Calculated properties

compound, space group, system, lab value, functional, remark, V/N [Å3/atom]
Rh2AlSi2, P-3m1, -, -, r2SCAN+rVV10, -, 14.3
strontium chromium carbide (SrCr₂C₂), I4/mmm, +0.5% biaxial strain in the (001) plane, -, DFT-HSE06, -, 14.9
InGa₂B₂As₅, R3m, at 3 GPa, -, HISS+SOC, -, 19.1
wadsleyite (Mg2SiO4), Imma, -, volume = 9.62 Å³/atom (diffraction), r2SCAN+D3(BJ), -, 9.5
Fe₂CoNiPd₄P₄, I4̄2m, -, -, DFT-r2SCAN, -, 12.5
Te₄Sb₃AsCl₄, Cm, -, -, rVV10, -, 31.5
rock salt tantalum carbide, Fm3̄m, +0.8% biaxial strain in the (110) plane, unstrained TaC (Fm-3m): volume = 11.04 Å³/atom (diffraction), DFT-PBEsol, -, 11.1
strontium palladium germanide (Sr₂Pd₃Ge), R3̄m, -, -, rev-vdW-DF2, -, 20.3
strontium copper oxide (Sr₂CuO₄), I4/mmm, at 4 GPa, -, optB86b-vdW, -, 12.7
In₃BP₃As, Cm, -, -, MACE-MPA-0 (machine-learned potential), -, 23.0
ordered In₀.₄Ga₀.₆As₀.₂Sb₀.₈, R3m, -, -, PET-OMat-S+D3(BJ) (machine-learned potential), -, 30.0
rhombohedral nickel carbide, -, +2.4% biaxial strain in the (0001) plane, -, DFT-HSE06, -, 9.7
scandium nickel antimonide (ScNi₄Sb), F4̄3m, -, -, DFT-r2SCAN, -, 13.4
MgCu2ZnGa2, P-3m1, -, -, DFT-r2SCAN, -, 14.8
ordered Cd₀.₅Hg₀.₂₅Zn₀.₂₅S, P3m1, -, -, AM05, -, 24.1
barium manganese germanide (BaMnGe), P4/nmm, -1% biaxial strain in the (100) plane, unstrained BaMnGe (P4/nmm): volume = 26.93 Å³/atom (diffraction), DFT-PBEsol, doubtful: this method may have relaxed the cell to another structure than the given one, 26.7
strontium calcium oxide (SrCa₅O₆), C2/m, -, -, DFT-r2SCAN, -, 14.3
ordered TaGe₀.₅Si₁.₅, Amm2, -, -, r2SCAN+rVV10, -, 14.9
Ga2PN, P4/mmm, -, -, DFT-HSE06, -, 13.3
Si₃C, P3m1, at 10 GPa, -, GAM, -, 13.4
Y-Zn-Pd compound Y₂ZnPd₃, R3̄m, -, -, PET-OMat-S (machine-learned potential), -, 18.9
SrNbNO₂, P4mm, -, -, DFT-PBEsol, -, 13.6
BaPbSO6, P312, -, -, DFT (LDA), -, 14.1
HfTaNbMo3, Cmm2, -, -, HSE03, -, 17.1